Within r2SCAN+U and HSE06, K2MnF5·H2O (P21/m) is found to have a frequency of the highest polar LO mode of 3613 1/cm.
Within r²SCAN, trigonal SrAl2Si2O8 (No. 165) (T/K = 600) is found to have a phonon frequency at 50% of cumulative κ_lat (grain size 100 nm) of 112 1/cm and a phonon frequency at 90% of cumulative κ_lat (grain size 100 nm) of 472 1/cm.
Within r2SCAN+U, CaCoSi2O6 pyroxene is found to have a specific heat cv at 298 K of 0.671 J/g·K.
tetragonal Pb2ZrTiO6 (No. 99) was studied in r²SCAN, where its static relative permittivity equals 114.0. When PbZr0.5Ti0.5O3 (tetragonal perovskite, mainly c-axis oriented, slight rhombohedral content, P4mm) is measured, the static permittivity is 250 (film, along c, 300 K, LCR meter).
triclinic V2Si2O7 (No. 2) was studied in r2SCAN+U, where its average V vibrational frequency ωav equals 287 1/cm, its average Si vibrational frequency ωav equals 586 1/cm and its average O vibrational frequency ωav equals 513 1/cm.
Mobile holes (h⁺) in monoclinic SrSnSe2 (No. 8) was studied in HSE06 with spin–orbit coupling, where its absolute Seebeck coefficient S(T = 300 K) at doping level N = 1e+18 cm⁻³ equals 308 μV K⁻¹, its absolute Seebeck coefficient S(T = 300 K) at doping level N = 1e+19 cm⁻³ equals 132 μV K⁻¹ and its absolute Seebeck coefficient S(T = 300 K) at doping level N = 1e+20 cm⁻³ equals 45 μV K⁻¹.
cubic BaPtGe (No. 198) was studied in r2SCAN with spin–orbit coupling (remark: The undoped crystal's own electrons and holes change the coefficient by 10 μV/K or more up to 10²¹ per cm³ at 300 K, up to 10²¹ at 600 K and up to 10²¹ at 900 K, and the second set's often at heavier doping and lower temperature too. Those values hang on the overlap, and on giving electrons and holes the same relaxation time. HSE06 gives these bands no gap), where its intrinsic charge-carrier density (ni, 300 K) equals 1e+21 per cm³, its intrinsic charge-carrier density (ni, 600 K) equals 1e+21 per cm³ and its intrinsic charge-carrier density (ni, 900 K) equals 1.1e+21 per cm³.
Within HSE06 with spin–orbit coupling, electron transport in rhombohedral MgGeF6 (No. 148) is found to have a highest power factor normalised by the relaxation time at 300 K of 3.3 ×10¹⁰ W/(m K² s), a highest power factor normalised by the relaxation time at 600 K of 9.1 ×10¹⁰ W/(m K² s) and a highest power factor normalised by the relaxation time at 900 K of 16 ×10¹⁰ W/(m K² s).